First-principles data

Compound & System & Functional & Result & measured \\
\hline
Mn2AlB2 MAB phase & +2.4% [100] uniaxial strain & DFT-PBE & unit-cell edge length a 2.963 angstrom; b lattice parameter 10.96 angstrom; lattice parameter c 2.821 angstrom; crystallographic density Dx 5.748 g/cm3; nearest-neighbor distance averaged over all atoms 2.018 angstrom; min. B–1NN distance 1.759 angstrom & Mn2AlB2 (Cmmm): a = 2.922, b = 11.072, c = 2.897 Å (powder XRD, on the paper's own axes) \\
TaNbS4 & sheet & DFT-PBE & unit-cell edge length a 3.339 angstrom; b lattice parameter 5.800 angstrom; nearest-neighbor distance averaged over all atoms 2.475 angstrom; thickness d from the bottommost to the topmost atom 3.155 angstrom & - \\